DFT results

At the PBEsol level, CdAg3 (space group Pm-3m) (with the lattice vectors of Ag3In) shows a lowest zone-centre optic mode frequency (negative when imaginary) of 101.5 1/cm.
According to PET-OMAD-S (machine-learned potential), Al4NAs3 (space group Amm2) (under biaxial strain of +2% in the (010) plane) has a lowest zone-centre optic mode frequency (negative when imaginary) of -78.81 1/cm.
At the MS0 level, Cd2Si2PSbAs2 (space group C2) shows a formation energy of -0.07 eV/atom.
At the HSE06 level, Sn2Cd2S3Se (space group Cm) (with the lattice vectors of Pb2Sn2S3Se) shows a calculated direct band gap of 1.488 eV.
At the LDA level, Ni2RhMgC (space group P4/mmm) (with the lattice vectors of MgCoNi2C) shows a net magnetization of 0.00 μB/atom.
According to r2SCAN, Fr3Cs3H2F4 (space group C2/m) has a static k value of 9.2.
At the MACE-MPA-0 (machine-learned potential) level, CaCu4Sb2 (space group R-3m) (remark: doubtful: the cell is unstable against strain in DFT) shows an elastic tensor component C11 of 113.9 GPa, an elastic tensor component C12 of 51.07 GPa, an elastic tensor component C13 of 39.09 GPa, an elastic tensor component C33 of 76.43 GPa and an elastic tensor component C44 of -21.75 GPa.
At the Stillinger-Weber (force field) level, Zn2Cd4Se2Te3S (space group P1) (under biaxial strain of -1% in the (100) plane) shows an average volume per atom of 27.9 Å^3/atom.
According to HSE06, Ga3Pd2 (space group P-3m1) has a lowest zone-centre optic mode frequency (negative when imaginary) of 96.92 1/cm.
According to PBEsol, Cu2HgI4 (space group P-42m) has a K0 of 23 GPa.
At the TPSSh level, In2Ti6O (space group Fm-3m) (remark: doubtful) shows a calculated bandgap of 0.47 eV.
According to r2SCAN, β-Nb2C (space group P-31m) has a phonon-limited basal-plane resistivity at 300 K of 42.49 uOhm cm, a ρph(300 K) along c of 30.32 uOhm cm, a λe-ph of 0.336 and an electronic mean free path ℓ at 300 K of 5.714 nm. Experiment gives Nb2C (hcp, P63/mmc) a resistivity of 65 μΩ cm (298 K).
According to PBEsol, rock-salt NaBr (space group Fm-3m) has a polycrystalline Poisson's ratio ν (Hill average) of 0.263, a polycrystalline P-wave velocity of 3.402 km/s, a vt (polycrystal) of 1.929 km/s and a Debye temperature ΘD from the average sound velocity of 215.4 K. When it is measured, the Poisson's ratio is 0.26, the longitudinal speed of sound is 3.355 km/s (rock salt, 295 K, Hill average of single-crystal elastic constants, ultrasonic pulse), the transverse speed of sound is 1.885 km/s (298 K) and the Debye temperature is 225 K (measured at about half the Debye temperature).
At the r2SCAN-L level, SrPd2In (space group P63/mmc) shows a D(E) averaged from about 0.2 eV below to about 0.2 eV above EF of 0.478 states/eV per atom.
According to PBEsol, Sn3CuLa (space group I4mm) has a ρ × λ parallel to the c axis of 37.40 10⁻¹⁶ Ω m².
According to MS2, Ti3Ru5 (space group P-6m2) (on the lattice of Mo3Ru5) has a D(E) averaged from about 0.2 eV below to about 0.2 eV above EF of 1.079 states/eV per atom.